Calculations on zirconium orthogermanate (Pmn2_1, #31) with HSE yield a theoretical band gap E_g of 3.78 eV. With TASK, we obtain for BiMgAu (F-43m, #216) (at 3 GPa) an electronic density of states near the Fermi level (within about 0.2 eV) of 0.120 states/eV per atom. Calculations on MgGeTe2 (R-3m, #166) with GGA-PBEsol (remark: without LO-TO splitting) yield an ω_max(Γ) of 211 cm^-1. Calculations on AlRuMnW (F-43m, #216) with MACE-MPA-0 (machine-learned potential) yield a heat of formation of -0.30 eV/atom. Calculations on K2TeS2 (Cmc2_1, #36) with r²SCAN yield a harmonic average of the effective mass of holes over crystal directions of 0.907 m0. With PBEsol+D3, we obtain for CsNaCdS2 (I-4m2) a theoretical band gap E_g of 1.73 eV. With r2SCAN+D3(BJ), we obtain for tantalum(IV) sulfide (R-3m, #166) a lattice constant a of 3.362 Å, a c-axis length of 18.13 Å, a volumetric mass density of 6.878 g/cm^3, a mean nearest-neighbour distance of 2.464 Å, a shortest bond length from S to its first coordination sphere of 2.464 Å and a maximum first-shell S–neighbour separation r_max of 2.464 Å. When TaS2 (hexagonal, P63/mmc) is measured, the density is 6.86 g/cm³. Calculations on Zr2HfSiO8 (I-42m, #121) with r²SCAN yield an ε_s of 20.3. With GGA-PBEsol, we obtain for tetragonal iron hemiboride a mean atomic volume of 8.6 Å³/atom. When it is measured, the volume is 9.24 Å³/atom (diffraction). Calculations on Al2Ga2InAs5 (I-4m2, #119) (-1.5% uniaxial strain along [110]) with GGA-PBEsol yield a lowest q = 0 optical phonon frequency ν_opt (minus sign if imaginary) of 48.37 cm^-1. Calculations on oxygen (P4_2/mnm, #136) (at 1.5 GPa) with rVV10 (remark: without LO-TO splitting) yield an ω_max(Γ) of 1536 cm^-1. Calculations on RhFeBaP2 (I-4m2, #119) (+1% uniaxial strain along [001]) with EV93 yield a theoretical band gap E_g of 0.00 eV.